DFT results

Task: estimate the PET-OMat-S+D3(BJ) (machine-learned potential) result for Cs₃La₃Si₂Br₄ in No. 9.
Answer: K0 19 GPa

Q: What does revPBE give for MgZrO₃ in No. 12?
A: The calculated direct band gap is 4.235 eV.

Task: estimate the LDA result for orthorhombic La₂Ti₂O₇ in No. 36 (shear strain of +2.4% between the [010] and [100] directions) (remark: doubtful).
Answer: hole effective mass mh* harmonically averaged over directions 3.386 mₑ

Q: What does PBE give for Mo₄Cr₂B in No. 227?
A: The volume per atom is 13.5 Å³ per atom.

Q: What does MACE-MPA-0 (machine-learned potential) give for NiAgCu2 in P4/mmm?
A: The K0 is 129 GPa.

Q: What does r²SCAN give for AgCu₂Al in No. 166 (P = 4.5 GPa)?
A: The volume per atom is 13.2 Å³ per atom.

Q: What does GW (G0W0 from PBE) give for half-Heusler ZrNiSn?
A: The calculated direct band gap is 1.629 eV.
Measurements on it find a smallest direct gap of 1.0 eV (half-Heusler, single crystal, optical reflectivity with Kramers-Kronig analysis).

Q: What does PBEsol give for Ta₇Fe₆ in No. 166 (non-spin-polarized) (remark: doubtful: it includes the strain energy of another functional's geometry)?
A: The relative energy vs. the run started from ferromagnetic order is 54.09 meV per Fe atom.

Q: What does PBEsol give for TaP in P-6m2?
A: The volume per atom is 15.5 Å³ per atom.

Q: What does HSE06+D3(BJ) give for ScTaO₄ in No. 30?
A: The calculated direct band gap is 5.233 eV.

Task: estimate the PBE result for In₂PbP₂ in No. 63 (+1.6% [100] uniaxial strain, lateral dimensions fixed) (remark: doubtful: the k-mesh, or the interpolation on it, may be too coarse).
Answer: density of states within about 0.2 eV of the Fermi energy 0.310 states/eV per atom

Q: What does r²SCAN give for Fe₆PdPt in No. 123?
A: The magnetic moment is 2.37 Bohr magnetons per atom.

Task: estimate the HSE06@PBE result for trigonal GeSb₄Te₇ (remark: doubtful: the step to a band edge, which was taken from another method's bands, may not hold here).
Answer: calculated direct band gap 0.264 eV

Q: What does PBE give for AuZnAl in F-43m?
A: The C44 is 19.96 GPa, the ν (Hill average) is 0.422, the longitudinal wave velocity of the polycrystalline aggregate is 3.614 km s⁻¹, the S-wave velocity of the polycrystalline material is 1.325 km s⁻¹ and the elastic Debye temperature θD is 168.7 K.

Task: estimate the MACE-MPA-0 (machine-learned potential) result for PbVO₃ in No. 99 (remark: without LO-TO splitting).
Answer: ω_max(Γ) 888 cm-1
Experimentally, it has a highest zone-centre phonon of 874 cm⁻¹ (single crystal, polarized Raman at room temperature).

Task: estimate the PBEsol result for Al₇Ge₂Si₇ in No. 156.
Answer: calculated electronic band gap 0.00 eV

Task: estimate the LDA result for ordered In₀.₇₅Ga₀.₂₅Se₀.₇₅S₀.₂₅ in No. 156.
Answer: me* 0.07 mₑ

Q: What does GW (G0W0 from PBE) give for ordered W₀.₅Mo₀.₅Se₁.₅Te₀.₅ in No. 156 (-2.25% [112̄0] uniaxial strain, lateral dimensions fixed) (remark: doubtful)?
A: The calculated electronic band gap is 1.01 eV.

Task: estimate the PBEsol result for Au₄Ag in No. 12 (uniaxial strain ∥ [010]: +1%).
Answer: lattice parameter a 9.523 Å, unit cell dimension b 2.916 Å, c lattice constant 7.028 Å, mass per unit volume 17.57 g cm⁻³, avg. NN distance rNN 2.860 Å and shortest Au nearest-neighbour distance 2.857 Å

Q: What does rVV10 give for MgSnS2 in P4/nmm?
A: The me* is 0.52 mₑ.

Task: estimate the revPBE+D3 result for chalcopyrite MgSiN2 in I-42d.
Answer: volume per atom 10.7 Å³ per atom

Q: What does SevenNet-l3i5 (machine-learned potential) give for ScGa₂AlO₆ in No. 146?
A: The volume per atom is 10.2 Å³ per atom.

Task: estimate the PBE result for Sr₂ZnN₂ in No. 139.
Answer: lowest q = 0 optical phonon frequency ν_opt (minus sign if imaginary) 109.5 cm-1

Q: What does LDA give for ZrNbHf₂Si₄ in No. 47?
A: The density of states within about 0.2 eV of the Fermi energy is 0.502 states/eV per atom.